DFT-r2SCAN run on Ba5Ta4O15 (P-3m1), Zr substituting for Ta (3-fold site), 1 in 4 finished: computed largest energy gap near the Fermi level = 3.282 eV, computed E_gap (HOMO-LUMO) = 0.000 eV [measured: undoped Ba5Ta4O15 (P-3m1): band gap = 3.98 eV (powder, UV-vis diffuse reflectance)]
DFT-HSE06 run on ZrNiBi (F-43m, cubic) finished: cell volume per atom = 20 Å³ per atom
DFT-PBEsol run on Rb4AuICl2 (P2/m), O substituting for Cl (site 2 of 2), 1 in 8 finished: ΔE_sub = 3.3 eV
DFT-HSE06 run on LaPdSi (I41md) (remark: doubtful: it includes the strain energy of another functional's geometry) finished: formation energy per atom = -1.1 eV per atom
DFT-HSE06 run on Sn7Ge3Si4 (P1) finished: D(E) averaged from about 0.4 eV below to about 0.4 eV above E_F = 0.114 states/eV per atom
PBEsol+D3(BJ) run on Na5Cl4Br (C2/m, monoclinic), (010) surface, 8.0 Å film finished: VBM depth below vacuum = 6.2 eV
DFT-PBEsol run on Ti3TaRu4 (P4/mmm), (110) surface, 10.9 Å film finished: D(E) averaged from about 0.2 eV below to about 0.2 eV above E_F = 0.696 states/eV per atom
DFT-r2SCAN run on Pd2AsSe (P21/c), (001) surface, 14.2 Å film finished: D(E) averaged from about 0.2 eV below to about 0.2 eV above E_F = 0.472 states/eV per atom
DFT-PBEsol run on wolframite-type magnesium tungstate (P2/c, monoclinic), As dopant on a W site, 1 in 8 (remark: doubtful: two programs disagree under PBEsol) finished: ΔE_sub = 6.0 eV
PET-OMat-S (machine-learned potential) run on Ge5Se6 (C2/m, monoclinic) finished: formation energy per atom = -0.2 eV per atom
MACE-MPA-0 (machine-learned potential) run on Ru3Rh (Imm2, orthorhombic), (100) surface, 4.0 Å film finished: surface energy γ = 2.9 J m⁻²
DFT-HSE06 run on MgZr2Ti (P4/mmm, tetragonal) finished: computed band gap E_g = 0.0 eV